Calculated properties

monoclinic ordered Hg₀.₆Zn₀.₄Te (Cm) by HSE06 hybrid DFT -> calculated Eg^dir 0.682 eV
monoclinic HfTi₂VN₄ (hafnium titanium vanadium nitride) (Cm), in the unit cell of HfZr₂VN₄ by DFT (PBEsol) -> average nearest-neighbor distance ⟨dNN⟩ 2.198 Å, average distance from the Ti site to its 6 nearest neighbors 2.211 Å
orthorhombic Au₃InSb₂ (gold indium antimonide) (Cmcm), ε_[100] = +1%, uniaxial by r2SCAN meta-GGA -> average DOS within approximately ±0.4 eV of the Fermi level 0.356 states/eV per atom, E_strain 0.264 meV per atom, uniaxial stress σ (positive in tension) 0.389 GPa
monoclinic KAgHgS₂ (potassium silver mercury sulfide) (C2/m), (010) plane strained biaxially by +1.5% by HSE06 hybrid DFT -> distance from Hg to its farthest first-shell neighbor 2.550 Å, lattice strain perpendicular to the (010) planes -0.698 %
cinnabar cadmium telluride (P3₁21), shear strain of +1.2% between the [112̄0] and [0001] directions by DFT (PBEsol) -> average nearest-neighbor distance ⟨dNN⟩ 2.822 Å, minimum first-shell coordination distance d_min of Cd 2.820 Å, distance from Cd to its farthest first-shell neighbor 2.835 Å
ε-ditungsten carbide, (112̄0) plane strained biaxially by +1% by r2SCAN meta-GGA -> reflectance at 589 nm 51.36 %, refractive index at 589 nm 3.360, extinction coefficient k at 589 nm 2.936, refractive index at 193 nm 2.215, extinction coefficient k at 193 nm 2.230
triclinic Zn₃PbHg₂S₆ (zinc lead mercury sulfide) (P1) by HSE06 hybrid DFT -> calculated energy band gap 1.7 eV
monoclinic ZnHgSSe (Cm) by HSE06 hybrid DFT -> calculated energy band gap 1.2 eV
MnNi2Al3 (P4/mmm) by HSE06 hybrid DFT (remark: doubtful: the cell isn't fully relaxed) -> average DOS within approximately ±0.4 eV of the Fermi level 0.315 states/eV per atom, electron spin polarization in an energy window around EF 0.90 %, maximum site-projected spin moment 3.989 μB
NpSi (P21/m), +1.5% biaxial strain in the (100) plane by MS-B86bl -> average DOS within approximately ±0.4 eV of the Fermi level 2.179 states/eV per atom, maximum site-projected spin moment 3.596 μB
CoNi2In3 (P-3m1) by PET-OMat-S (machine-learned potential) -> ΔEf 0.0 eV atom⁻¹
tetragonal ordered Hg₀.₆Zn₀.₄S (I4̄m2) by DFT (PBEsol) -> C33 86.63 GPa, C44 30.46 GPa, median of the optical transition energies 4.081 eV, Poisson's ratio (Hill) 0.356, longitudinal sound speed in the polycrystalline material 3.839 km/s, transverse wave speed cT in a polycrystalline solid 1.814 km/s
tetragonal MnScAsO (P4/nmm), ↑↓↑↓ spin order by DFT-LDA -> maximum site-projected spin moment 2.406 μB
ZnPd2In (Fm-3m) by WC -> V/N 16 Å³ per atom
orthorhombic Al₄GaPAs₄ (Imm2), in the unit cell of InAl₄PAs₄ by HSE06 hybrid DFT -> calculated energy band gap 2.1 eV
orthorhombic antimony trisulfide (Fddd) by DFT (PBEsol) -> strong-absorption edge at α = 10 × 10⁴ cm⁻¹ 0.795 eV, reflectance at 589 nm 47.09 %, refractive index at 589 nm 4.431, extinction coefficient k at 589 nm 2.001, refractive index at 193 nm 0.980, extinction coefficient k at 193 nm 1.632 [measured: Sb2S3 (amorphous): refractive index 2.943 (at 800 nm, ellipsometry)]
tetragonal MnPd₅Si (manganese palladium silicide) (P4/mmm), (001) plane strained biaxially by +1.2% by TPSS -> average DOS within approximately ±0.2 eV of the Fermi level 0.341 states/eV per atom, electron spin polarization in an energy window around EF 14.52 %, maximum site-projected spin moment 3.943 μB, E_strain 3.070 meV per atom, average in-plane stress (σxx + σyy)/2 (tensile > 0) 2.700 GPa
BaZnGa2Cd (I-4m2) by BLYP (remark: doubtful: it includes the strain energy of another functional's geometry) -> ΔEf -0.4 eV atom⁻¹
chalcopyrite silver aluminum telluride by optPBE-vdW -> V/N 32 Å³ per atom [measured: volume 29.31 Å³/atom (diffraction)]
tetragonal MoTaV₄Zr₂Ge₄ (I4mm) by r2SCAN meta-GGA -> C33 346.6 GPa, C44 90.24 GPa, Poisson's ratio (Hill) 0.319, longitudinal sound speed in the polycrystalline material 5.775 km/s, transverse wave speed cT in a polycrystalline solid 2.979 km/s, elastic-constant Debye temperature TD 396.0 K
orthorhombic Mn-Ni-Pd-Al compound Mn₂NiPdAl₄ (Pmmm), (001) plane strained biaxially by +4.5% by SOGGA -> average DOS within approximately ±0.4 eV of the Fermi level 0.516 states/eV per atom, electron spin polarization in an energy window around EF -19.47 %, maximum site-projected spin moment 2.365 μB
trigonal GaSrSiH (P3m1), (101̄0) plane strained biaxially by -1.2% by rev-vdW-DF2 -> V/N 18 Å³ per atom [measured: unstrained GaSrSiH (P3m1): volume 19.00 Å³/atom (diffraction)]
KRb2Ag3BiSb (R3m) by r2SCAN meta-GGA -> orientationally averaged effective hole mass (harmonic average) 0.748 m0, G_VRH 7.23 GPa, modulus of elasticity (Hill average) 19.21 GPa, C11 31.70 GPa, C12 11.60 GPa
Mg2PN3 (Cmc21), -0.75% uniaxial strain along [001] by r2SCAN meta-GGA -> V/N 11 Å³ per atom [measured: unstrained Mg2PN3 (Cmc21): volume 10.87 Å³/atom (diffraction)]